{"formula": "BaSbAs2", "sg": "C2/m", "xc": "DFT (r2SCAN)", "volume [Å³/atom]": 30}
{"formula": "YSc4Pd5", "sg": "P4/mmm", "xc": "DFT (PBEsol)", "volume [Å³/atom]": 18}
{"formula": "NSc₂Zn", "sg": "Cmcm", "xc": "DFT (PBEsol)", "volume [Å³/atom]": 15}
{"formula": "AlAs₂Ga₈InP₈", "sg": "C2", "xc": "DFT (r2SCAN)", "volume [Å³/atom]": 21}
{"formula": "Ag₂HgI₂S", "sg": "Cmc2₁", "xc": "PET-OMat-S (machine-learned potential)", "volume [Å³/atom]": 33, "experimental value": "volume = 30.60 Å³/atom (diffraction)"}
{"formula": "ordered GaP₀.₅Sb₀.₅", "sg": "Pmn2₁", "xc": "PET-OMAD-S (machine-learned potential)", "volume [Å³/atom]": 24}
{"formula": "Ga₄InN₄Sb", "sg": "Imm2", "xc": "DFT (r2SCAN)", "volume [Å³/atom]": 15}
{"formula": "Cu₃Pt", "sg": "P6₃/mmc", "xc": "MEAM (force field)", "volume [Å³/atom]": 13}
{"formula": "Cl₂FrK", "sg": "R3̄m", "xc": "DFT (PBEsol)", "volume [Å³/atom]": 37}
{"formula": "In₂SSb₂Se", "sg": "Pm", "xc": "HSE06+D3", "volume [Å³/atom]": 33}
{"formula": "Al₈CoMn₂Rh₅", "sg": "I4/mmm", "xc": "DFT (PBEsol)", "volume [Å³/atom]": 13}
{"formula": "CuGeTi", "sg": "P6₃mc", "xc": "PET-OMAD-S (machine-learned potential)", "volume [Å³/atom]": 14}